TaLaSr$_2$O$_6$ [Pmm2, orthorhombic] was studied in LAK (remark: doubtful: it includes the strain energy of another functional's geometry), where its formation energy equals -3.3 eV per atom.

Within PBE, CaSO$_4$ (calcium sulfate) [F$\bar{4}$3m, cubic] ([001] axis strained by +1%, remaining dimensions unchanged) is found to have an energy relative to the unstrained cell of 0.409 meV/atom and a uniaxial stress, positive in tension of 0.489 GPa.

Within rVV10, ordered W$_{0.5}$Mo$_{0.5}$S$_{0.5}$Te$_{1.5}$ [P3m1, trigonal] is found to have a volume of 24 Å³ per atom.

Sb$_2$Te$_3$ (antimony(III) telluride) [R$\bar{3}$m, rhombohedral] (-4.5% biaxial strain in (0001), no Poisson relaxation) was studied in PBE+D3(BJ), where its lowest optical phonon at the zone centre (negative if imaginary) equals 59.48 cm⁻¹.

Within PBE+D4, Ga$_4$InAlP$_4$As$_2$ [Cm, monoclinic] is found to have a calculated smallest direct gap of 1.221 eV.

Within rVV10, TaBiPb$_2$O$_6$ [Pmm2, orthorhombic] is found to have a volume of 17 Å³ per atom.

Within LDA, MgTiO$_3$ (magnesium titanate) [P4mm, tetragonal] (under an applied pressure of 5 GPa) (remark: doubtful) is found to have an electron effective mass of 0.78 electron masses.

Within vdW-DF-cx, Bi<sub>2</sub>FeAlO<sub>6</sub> [R3, rhombohedral] (remark: not the ground state; doubtful: it includes the strain energy of another functional's geometry) is found to have a formation energy of -1.9 eV per atom.

A sheet of W2S3Se (+3% uniaxial strain along a shortest lattice vector, other dimensions held) was studied in HSE06@PBE (remark: doubtful), where its ionization energy equals 5.6 eV.

Within PBE, InScZrC [P$\bar{6}$m2, hexagonal] (-3% (10$\bar{1}$0) biaxial strain) is found to have a density of states within about 0.2 eV of the Fermi level of 0.587 states/eV per atom.

Within PBE, zinc-blende Si$_{0.5}$Ge$_{0.5}$ is found to have a volume of 22 Å³ per atom.

Within r²SCAN, Pt$_7$IrSi$_8$ [Pm, monoclinic] (+3% biaxial strain in (100), no Poisson relaxation) is found to have a mean distance to the nearest neighbour of 2.428 Å, a shortest distance from Pt to its first shell of neighbours of 2.417 Å and a longest distance from Pt to its first shell of neighbours of 3.064 Å.

Within SCAN, ordered Ta$_{0.5}$Nb$_{0.5}$S$_{1.5}$Se$_{0.5}$ [P3m1, trigonal] is found to have a density of states within about 0.2 eV of the Fermi level of 0.831 states/eV per atom.

A15 V$_3$Ge (-3% (001) biaxial strain) was studied in r²SCAN, where its density of states within about 0.2 eV of the Fermi level equals 1.099 states/eV per atom, its energy relative to the unstrained cell equals 23.82 meV/atom and its mean in-plane stress, positive in tension equals -10.87 GPa.

ordered PbS$_{0.5}$Se$_{0.5}$ [C2/m, monoclinic] was studied in PET-MAD-S 1.6 (machine-learned potential), where its shear modulus (Hill average) equals 24.74 GPa, its Young's modulus (Hill average) equals 64.06 GPa, its Poisson's ratio (Hill average) equals 0.294, its longitudinal speed of sound in a polycrystal equals 3.309 km/s, its transverse speed of sound in a polycrystal equals 1.786 km/s and its elastic Debye temperature equals 195.2 K.

Within r²SCAN, Hf$_4$CN$_3$ [I4/mmm, tetragonal] (under an applied pressure of 8 GPa) is found to have a change in volume of -2.679 %.

In [P6/mmm] was studied in PBEsol, where its volume equals 26 Å³ per atom. In the lab, In (I4/mmm) shows a volume of 26.02 Å³/atom (diffraction).

A two-dimensional crystal of GeBiInTe$_4$ was studied in r²SCAN (remark: doubtful), where its electron affinity equals 5.1 eV.

Within LDA, Pd$_2$PtFe$_9$ [Cmmm, orthorhombic] (+3.6% shear deformation between [100] and [010]) is found to have a density of states within about 0.4 eV of the Fermi level of 1.397 states/eV per atom, a spin polarisation near the Fermi level of -15.06 % and a largest spin moment on one atom of 2.501 μB.

Pt$_2$BaS$_3$ [P4$_1$2$_1$2, tetragonal] (+1.6% biaxial strain in (001), no Poisson relaxation) was studied in HSE06@PBE, where its calculated smallest direct gap equals 2.194 eV.

Within MACE-MPA-0 (machine-learned potential), GaScCu$_2$O$_4$ [P$\bar{3}$m1, trigonal] is found to have a volume of 12 Å³ per atom.

W$_2$CrCN$_2$ [Amm2, orthorhombic] was studied in PBEsol, where its density equals 13.45 g/cm³, its mean distance to the nearest neighbour equals 2.122 Å, its lattice constant a equals 2.770 Å, its lattice constant b equals 2.820 Å, its lattice constant c equals 14.53 Å and its mean distance from the Cr site to its 6 nearest neighbours equals 2.104 Å.

CsBi [P21/c] was studied in HSE06, where its calculated band gap equals 0.7 eV.

TaVNbCN2 [Amm2] (+3% biaxial strain in the (010) plane, other dimensions held) was studied in PET-OMat-S (machine-learned potential), where its energy relative to the unstrained cell equals 38.06 meV/atom and its mean in-plane stress, positive in tension equals 17.18 GPa.